Simulation summary

## Bi15O48Sc16Tc (#146)
DFT-r2SCAN results
remark: the magnetic order is undecided
maximum local moment m_max: 1.25 μ_B
saturation magnetisation μ_0M_s: 0.02 T
energetic preference for ferromagnetism over the lowest-lying alternative ordering: 0.0 meV per magnetic atom

## MnNbSe5 (#11)
DFT-r2SCAN results
remark: the magnetic order is undecided
maximum local moment m_max: 3.64 μ_B
saturation magnetisation μ_0M_s: 0.00 T
magnitude of the spin polarization at the Fermi level: 0.00 %
energetic preference for ferromagnetism over the lowest-lying alternative ordering: -2 meV per magnetic atom

## CeCu4Ga (#65)
DFT-r2SCAN results
maximum local moment m_max: 0.87 μ_B
saturation magnetisation μ_0M_s: 0.00 T
magnitude of the spin polarization at the Fermi level: 0.00 %
energetic preference for ferromagnetism over the lowest-lying alternative ordering: -10 meV per magnetic atom

## AlV (#65)
DFT-r2SCAN results
maximum local moment m_max: 1.55 μ_B
saturation magnetisation μ_0M_s: 0.00 T
magnitude of the spin polarization at the Fermi level: 0.00 %
energetic preference for ferromagnetism over the lowest-lying alternative ordering: -58 meV per magnetic atom

## FeGa8(BF3)(BF4)7 (P1)
DFT-r2SCAN results
remark: the magnetic order is undecided
maximum local moment m_max: 2.86 μ_B
saturation magnetisation μ_0M_s: 0.05 T
energetic preference for ferromagnetism over the lowest-lying alternative ordering: 0.0 meV per magnetic atom

## V2Cu3Sb4 (P63/mmc)
DFT-r2SCAN results
maximum local moment m_max: 1.38 μ_B
saturation magnetisation μ_0M_s: 0.00 T
magnitude of the spin polarization at the Fermi level: 0.00 %
energetic preference for ferromagnetism over the lowest-lying alternative ordering: -56 meV per magnetic atom

## MnGe (manganese monogermanide) (#191)
DFT-r2SCAN results
maximum local moment m_max: 2.43 μ_B
saturation magnetisation μ_0M_s: 0.85 T
magnitude of the spin polarization at the Fermi level: 27 %
energetic preference for ferromagnetism over the lowest-lying alternative ordering: 41 meV per magnetic atom
experiment: MnGe (B20 cubic, P213): ordered moment 1.83 μB (for Mn, 10 K, neutron powder diffraction); MnGe (B20, P213): saturation moment per atom 0.95 μB (in a saturating field, 5 K, approximate; field-induced technical saturation above about 13 T, helimagnet, magnetization curves)

## V3MoO6 (R3)
r²SCAN+U+rVV10 results
maximum local moment m_max: 1.59 μ_B
saturation magnetisation μ_0M_s: 0.00 T
energetic preference for ferromagnetism over the lowest-lying alternative ordering: -67 meV per magnetic atom

## Cr3GeN (P-421m)
DFT-r2SCAN results
maximum local moment m_max: 2.51 μ_B
saturation magnetisation μ_0M_s: 0.00 T
magnitude of the spin polarization at the Fermi level: 0.00 %

## CeAsO3 (P21/c)
r²SCAN+rVV10 results
remark: the magnetic order is undecided
maximum local moment m_max: 0.95 μ_B
saturation magnetisation μ_0M_s: 0.17 T
energetic preference for ferromagnetism over the lowest-lying alternative ordering: 0.0 meV per magnetic atom

## CaF6Ni2 (#60)
DFT-r2SCAN results
maximum local moment m_max: 1.71 μ_B
saturation magnetisation μ_0M_s: 0.00 T
energetic preference for ferromagnetism over the lowest-lying alternative ordering: -10 meV per magnetic atom

## CrV7 (#139)
DFT-r2SCAN results
remark: the magnetic order is undecided
maximum local moment m_max: 0.53 μ_B
saturation magnetisation μ_0M_s: 0.00 T
magnitude of the spin polarization at the Fermi level: 0.00 %
energetic preference for ferromagnetism over the lowest-lying alternative ordering: -1 meV per magnetic atom